DFT results

[SevenNet-l3i5 (machine-learned potential)] orthorhombic CeNi₄Si (Cmmm, No. 65), (001)-plane biaxial strain: +1.5%: average volume per atom = 14.0 Å³/atom
[WC] w-AlN, uniaxial strain ∥ [11-20]: +1.2%: average volume per atom = 10.6 Å³/atom; vs lab value: unstrained AlN (P63mc): volume 10.43 Å³/atom (diffraction)